First-principles data

Formula & Symmetry & Case & lab value & Theory & Result \\
\hline
MgZn$_{4}$O$_{5}$ & P3m1 & ε_[1$\bar{1}$00] = +3%, uniaxial & - & r²SCAN & average electron effective mass 0.25 m_0 \\
titanium dioxide(B) & - & - & TiO2 (P42/mnm): volume = 10.39 Å³/atom (diffraction) & PBEsol & mean atomic volume 12 Å3/atom \\